Simulation summary

We ran DFT (PBEsol) on zirconium nickel silicide (ZrNi6Si6) in P6/mmm, no. 191 and found that its calculated band-gap energy is 0.00 eV.
When Os in P63/mmc, no. 194 (at 6 GPa) is calculated with DFT (PBE), the calculated band-gap energy is 0.00 eV. Experimentally, Os (P63/mmc) at ambient pressure has a band gap of 0 eV (a metal, no gap).
When Fe2SbBr in R-3m, no. 166 is calculated with DFT (PBEsol), the calculated band-gap energy is 0.00 eV.
We ran DFT (PBEsol) on Cs4HfSnCl12 in R-3m (+3% biaxial strain in the (10-10) plane, other dimensions held) and found that its calculated band-gap energy is 2.98 eV.